At the GGA-PBEsol level, B2 RuAl (Pm-3m) shows a D(E) averaged from about 0.4 eV below to about 0.4 eV above E_F of 0.739 states/eV per atom, a Hill shear modulus of 114.7 GPa, a Hill Young's modulus E_H of 293.3 GPa, a c11 of 338.4 GPa, a c12 of 162.0 GPa and a c44 of 136.7 GPa. In experiments on it, the shear modulus is 106 GPa (polycrystal, experimental column of Table 8) and the Young's modulus is 271 GPa (polycrystal, experimental column of Table 8).

According to GGA-PBEsol, wurtzite ZnO (P63mc) has a calculated E_g^dir of 0.722 eV. In experiments on ZnO (P63mc), the band gap is 3.4 eV.

At the r2SCAN meta-GGA level, BaAu5 (No. 191) shows a heat of formation of -0.49 eV per atom.

At the r2SCAN meta-GGA level, W3Mo (P42/mmc) shows a heat of formation of 0.10 eV per atom.